DFT results

Ga₂BiSb (I4̄2d); r2SCAN+rVV10; cell volume per atom: 29.9 Å3/atom
La₆Zn₄O₁₃ (Ima2); r2SCAN+U; cell volume per atom: 14.0 Å3/atom
CaSnS2 (R-3m); r2SCAN+rVV10; cell volume per atom: 23.9 Å3/atom
NaLi₂Sb (Fm3̄m); r2SCAN+rVV10; cell volume per atom: 19.4 Å3/atom
Ac₂O₂Te (I4/mmm); DFT (r2SCAN); cell volume per atom: 24.7 Å3/atom
Na2La2Hg3 (I4/mmm); r2SCAN+rVV10; cell volume per atom: 27.5 Å3/atom
YPbSnGe (Cmcm); DFT (r2SCAN); cell volume per atom: 25.6 Å3/atom
Cs₄TaAsS₃ (P1̄); HSE06+D3; cell volume per atom: 36.1 Å3/atom
NaAlSiO₄ (I4̄); DFT (r2SCAN); cell volume per atom: 13.2 Å3/atom [experiment: NaAlSiO4 (P32): volume 13.44 Å³/atom (300 K, diffraction)]
Al₃₈VN₃₉ (P31m); DFT (r2SCAN); cell volume per atom: 10.5 Å3/atom
Sr2Ge5N8 (Cc); DFT-PBEsol; cell volume per atom: 14.3 Å3/atom
La₂PdGa (Imma); DFT (r2SCAN); cell volume per atom: 26.8 Å3/atom
ordered CuNbSe₁.₅S₀.₅ (P2₁/m); r2SCAN+rVV10; cell volume per atom: 19.6 Å3/atom
CuMg₂O₃ (P2₁/c); r2SCAN+U+rVV10; cell volume per atom: 9.3 Å3/atom
NiPbGe (Cmcm); DFT (r2SCAN); cell volume per atom: 19.7 Å3/atom
Ge₂Nb₂O₇ (P2₁); DFT (r2SCAN); cell volume per atom: 13.7 Å3/atom